Compound; Space group; Case; Theory; Computed band-gap energy [eV]; experimental value
rhombohedral VTiO₃; R3c; -; DFT-HSE06; 1.3; -
N2S3O; Cc; -; DFT-HSE06; 3.0; -
Ga2GeTe; P-4m2; -; DFT-HSE06; 0.9; -
LiGe2P3; Cmc21; -; G0W0 with spin-orbit coupling; 1.8; -
alpha-V₂Zn₂O₇; -; -; DFT-HSE06; 4.0; -
orthorhombic Ag₄As₂O₅; Pnna; -; DFT-HSE06; 3.3; -
triclinic ZrLu₂O₅; P1̄; -; DFT-HSE06; 5.1; -
Cu2ZnGeTe2S2; P1; -; DFT-r2SCAN; 0.5; -
trigonal ZrLi₂Br₆; P3̄1m; -; r2SCAN+rVV10; 3.1; -
Mg2HgSe3; P-4m2; -; r2SCAN+rVV10; 1.1; -
orthorhombic LiWO₆As; Pna2₁; -; DD-r2SCANH with spin-orbit coupling; 5.9; -
rhombohedral ZrLi₂TeO₆; R3; -; DFT-HSE06; 4.9; band gap 4.06 eV
double perovskite YBa₂SbO₆; Fm3̄m; -; G0W0 with spin-orbit coupling; 6.3; -
orthorhombic Gd₂Te₅; Cmcm; -; DFT-HSE06; 0.0; -
tetragonal Zr₃HfO₈; I4̄2m; -; DFT-HSE06; 5.8; -
tetragonal GaCu₃Se₄; I4̄2m; -; DFT-HSE06; 0.0; -
monoclinic KAsSe₂; Cc; -; DFT-r2SCAN; 1.9; -
wolframite InTaO4; P2/c; -; DFT-HSE06; 5.3; -
monoclinic WCaO₄; P2/c; -; DFT-HSE06; 5.1; -
orthorhombic InS; -; -; DD-r2SCANH with spin-orbit coupling; 2.0; band gap 2.07 eV (orthorhombic, 4.2 K)
KLaMo2O8; C2/c; -; DFT-HSE06; 4.9; -
orthorhombic Pd₅La₃Si; Imma; -; r2SCAN+rVV10; 0.0; band gap 0 eV (a metal, no gap)
monoclinic HgY₂O₄; C2/m; -; DFT-HSE06; 3.9; -
Ba2GaSnN; P21/m; start: HSE06; GW (G0W0@HSE06); 0.3; -